Simulation summary

PET-OMat-S (machine-learned potential) run on TiGe3 (Pm-3n, No. 223) finished: K_0 = 89 GPa
GGA-PBEsol run on Cu3Au-type PtCu3 finished: K_0 = 197 GPa
revPBE run on vacancy-ordered double perovskite cesium hexabromostannate finished: K_0 = 5 GPa; vs measured: bulk modulus = 11 GPa (powder, synchrotron X-ray diffraction to 20 GPa)
MACE-MPA-0 (machine-learned potential) run on Al6N5P (Cm, No. 8) finished: K_0 = 161 GPa
DFT-LDA run on Zn3S2Te (P3m1, No. 156) finished: K_0 = 71 GPa
GFN1-xTB (tight binding) run on ordered GaP0.25As0.75 (Amm2, No. 38), lattice fixed to that of Al4PAs3 finished: K_0 = 95 GPa
SevenNet-0 (machine-learned potential) run on CaF2-type AuIn2 finished: K_0 = 47 GPa
PET-OMat-S (machine-learned potential) run on Al4N3P (P3m1) finished: K_0 = 142 GPa
PET-OMat-S (machine-learned potential) run on WNb3 (P4/mmm, No. 123) finished: K_0 = 197 GPa
r2SCAN+rVV10 run on YSc2AlN4 (P2/m) finished: K_0 = 205 GPa
GGA-PBEsol run on ordered AlP0.5Sb0.5 (P-4m2, No. 115) finished: K_0 = 67 GPa
GGA-PBEsol run on Sr3PBi (Pm-3m) finished: K_0 = 33 GPa
GGA-PBEsol run on SnSi13 (R3, No. 146), lattice fixed to that of GeSi13 finished: K_0 = 101 GPa
SevenNet-l3i5 (machine-learned potential) run on ordered In0.5Ga0.25Al0.25N (P3m1, No. 156) finished: K_0 = 145 GPa
MACE-MPA-0 (machine-learned potential) run on HfMn (Pm-3m, No. 221) finished: K_0 = 127 GPa
GGA-PBEsol run on wurtzite AlSb (P63mc) finished: K_0 = 54 GPa; vs measured: AlSb (F-43m): bulk modulus = 58.17 GPa
r2SCAN meta-GGA run on Zr2CB (P4/mmm) finished: K_0 = 193 GPa
rigid-ion Morse (force field) run on Mg3Zn4O7 (R3m, No. 160), ordered, space group R3m, 29% unlike pairs finished: K_0 = 138 GPa
PBE+D3(BJ) run on S (sulfur) (P3121, No. 152) finished: K_0 = 16 GPa; vs measured: S (orthorhombic, Fddd): bulk modulus = 7.7 GPa
PET-MAD-S 1.6 (machine-learned potential) run on TaSi3C2Ge2 (P3m1) finished: K_0 = 144 GPa
PET-OMat-S (machine-learned potential) run on NaScFe2O4 (P4/mmm) finished: K_0 = 95 GPa
SevenNet-0 (machine-learned potential) run on RuNiCu (P3m1, No. 156) finished: K_0 = 163 GPa
PET-MAD-S 1.6 (machine-learned potential) run on YScN2 (P4/mmm, No. 123) finished: K_0 = 162 GPa
PET-OMat-S (machine-learned potential) run on PtHf4C4Sn (P3m1) finished: K_0 = 126 GPa